{"compound": "anglesite (PbSO₄)", "space_group": "Pnma", "method": "B3LYP", "calculated energy band gap [eV]": 5.84}
{"compound": "rhombohedral Th₃N₄", "space_group": "R3̄m", "method": "optB88-vdW", "calculated energy band gap [eV]": 1.47, "expt.": "band gap 1.7 eV"}
{"compound": "scheelite SrWO₄", "space_group": "I4₁/a", "method": "optB88-vdW", "calculated energy band gap [eV]": 4.37}
{"compound": "tetragonal Li₂PbGeS₄", "space_group": "I4̄2m", "method": "vdW-DF-cx", "calculated energy band gap [eV]": 2.20, "expt.": "band gap 2.41 eV"}
{"compound": "CsIO3", "space_group": "R3m", "method": "B3LYP", "calculated energy band gap [eV]": 4.98, "expt.": "band gap 4.2 eV (powder)"}
{"compound": "rhombohedral K₃B₆O₁₀Cl", "space_group": "R3m", "system": "structure from r2SCAN relaxation", "method": "B3LYP", "calculated energy band gap [eV]": 7.22}
{"compound": "orthorhombic AgIO₃", "space_group": "Pca2₁", "system": "geometry: r2SCAN-rVV10", "method": "r²SCANh", "calculated energy band gap [eV]": 3.56, "expt.": "band gap 3.4 eV (approximate value)"}
{"compound": "half-Heusler TiNiSn", "method": "B3LYP", "calculated energy band gap [eV]": 1.11}